Calculated properties

Calculations on Co3 Ir1 (P-6m2, #187) with r²SCAN+rVV10 yield a density of states within about 0.4 eV of the Fermi level of 0.871 states/eV per atom, a spin polarisation near the Fermi level of -45.35 % and a largest spin moment on one atom of 1.996 μB. Calculations on Al1 C2 Ta1 Ti2 (P63mc, #186) with r2SCAN meta-GGA yield a phonon-limited resistivity at 300 K of 30.1 μΩ cm. With rMGGAC, we obtain for Al5NP4 (Imm2) a calculated smallest direct gap of 1.210 eV. With GGA-PBEsol, we obtain for TiV5C3 (R3) a density of states within about 0.2 eV of the Fermi level of 0.792 states/eV per atom. Calculations on Al2 N3 P3 Si2 Sr2 (P1, #1) with GGA-PBEsol yield an energy of formation of -0.91 eV/atom. With PBEsol+D3(BJ), we obtain for In3As2N (Cmc21) (remark: doubtful: it includes the strain energy of another functional's geometry) an energy of mixing from InN and InAs in the P63mc structure of 46.73 meV/atom. Calculations on Mo4N3 (I4/mmm) with r2SCAN meta-GGA yield a density of 9.221 g/cm³, a mean distance to the nearest neighbour of 2.122 Å, a lattice constant a of 4.261 Å, a lattice constant c of 8.447 Å and a mean distance from the Mo site to its first shell of neighbours of 2.146 Å. With optB88-vdW, we obtain for Al5 N2 P2 Sb1 (R3m, #160) (remark: doubtful) a density of states within about 0.2 eV of the Fermi level of 0.220 states/eV per atom. Calculations on Cd4 S1 Se1 Te2 (Amm2, #38) with Stillinger-Weber (force field) yield an elastic Debye temperature of 226.1 K. Calculations on Ag6 Nb1 S8 Ta1 (P-4m2, #115) with DD-r²SCANH yield a calculated band gap of 3.31 eV. With GGA-PBEsol, we obtain for BaPb2V6O18 (C2) (+1.5% shear strain between [001] and [010]) (remark: without LO-TO splitting) a top optical phonon of 965 cm-1. With r2SCAN meta-GGA, we obtain for I4 K2 Rb1 Tl1 (P2/m, #10) (remark: without LO-TO splitting) a top optical phonon of 116 cm-1. Calculations on F5 Ga1 Li2 (P4/mmm, #123) with PET-MAD-S 1.6 (machine-learned potential) yield a lowest optical phonon at the zone centre (negative if imaginary) of -283.4 cm⁻¹. Calculations on Cl2 H1 K1 (R-3m, #166) with r2SCAN meta-GGA yield an energy of formation of -1.41 eV/atom. Calculations on corundum-type Ga2O3 (+2% biaxial strain parallel to (10-10)) with GGA-PBEsol yield a lowest optical phonon at the zone centre (negative if imaginary) of 140.2 cm⁻¹, a mean lattice thermal conductivity at 300 K of 10.44 W/(m K), a lattice thermal conductivity across the c axis at 300 K of 9.820 W/(m K), a lattice thermal conductivity along the c axis at 300 K of 11.67 W/(m K) and a mean lattice thermal conductivity at 300 K with a single isotope of each element of 10.50 W/(m K). Measurements on unstrained Ga2O3 (β, C2/m) find a thermal conductivity of 21 W/(m K) and a thermal conductivity of 0.2 W/(cm K), or 20 W/(m K). Calculations on Ca1 Cu1 La1 (Cmcm, #63) (same cell size and shape as CaLaNi) with r2SCAN meta-GGA (remark: without LO-TO splitting) yield a top optical phonon of 173 cm-1. With HSE06 hybrid DFT, we obtain for NaIn2Br3 (Immm) a calculated smallest direct gap of 2.370 eV. With r²SCAN+rVV10, we obtain for Al2 Ga2 S1 Se4 Te1 (Pm, #6) (remark: doubtful: it includes the strain energy of another functional's geometry) an energy of mixing from AlGaSSe2 and AlGaTeSe2 in the R3m structure of 14.16 meV/atom. With PET-MAD-S 1.6 (machine-learned potential), we obtain for AlSb (F-43m) a volume of 29.6 Å³/atom. Measurements on it find a volume of 28.86 Å³/atom (diffraction). With DFT-LDA, we obtain for Al1 Fe3 (Fm-3m, #225) a density of states within about 0.2 eV of the Fermi level of 1.018 states/eV per atom, a mean Fermi velocity of 2.166 10⁵ m/s, a spin polarisation near the Fermi level of -34.63 % and a largest spin moment on one atom of 2.345 μB. When it is measured, the ordered moment is 1.46 μB (for Fe, Fe II site, average). Calculations on Ga1 Ni4 Y1 (Cmmm, #65) with MS1 yield a density of states within about 0.2 eV of the Fermi level of 0.566 states/eV per atom. With vdW-DF-cx, we obtain for spinel CdIn2O4 (+1% [001] uniaxial strain) (remark: without LO-TO splitting) a top optical phonon of 583 cm-1. Calculations on B1 Ni1 (Cmcm, #63) (strained +6.75% in shear between [100] and [010]) with r2SCAN meta-GGA (remark: without LO-TO splitting) yield a top optical phonon of 795 cm-1. With HLE17, we obtain for Al4 B1 In1 Sb6 (P3m1, #156) a calculated band gap of 0.00 eV. Calculations on Hg1 Mg1 S4 Zn2 (R3m, #160) with GGA-PBEsol yield a hole mass (harmonic mean over directions) of 0.449 m_e, a shear modulus (Hill average) of 22.64 GPa, a Young's modulus (Hill average) of 60.98 GPa, an elastic constant C11 of 97.88 GPa and an elastic constant C12 of 51.78 GPa. Calculations on cubic perovskite BaRuO3 (Pm-3m, #221) with GGA-PBEsol yield a spin polarisation near the Fermi level of 3.90 %. With r2SCAN meta-GGA, we obtain for Ag1 H1 S1 Zn1 (R-3m, #166) (remark: without LO-TO splitting) a top optical phonon of 1494 cm-1. Calculations on LaWN3 (Cmcm) with r2SCAN meta-GGA yield a highest zone-centre vibration of the computed cell of 959.0 cm⁻¹. Calculations on Co4 Mo1 Ti6 W1 (I4/mmm, #139) with MS-B86bl yield an energy of formation of -0.27 eV/atom. With r2SCAN meta-GGA, we obtain for tialite (Al2TiO5) (+0.75% biaxial strain parallel to (100)) an energy relative to the unstrained cell of 1.003 meV/atom and a mean in-plane stress, positive in tension of 2.075 GPa. Calculations on antiperovskite Gd3AlC with PBEsol+U yield a volume of 23.5 Å³/atom. With r²SCAN+D3(BJ), we obtain for Bi4 S1 Se1 Te4 (Pm, #6) a mean electron mass of 0.18 m_e.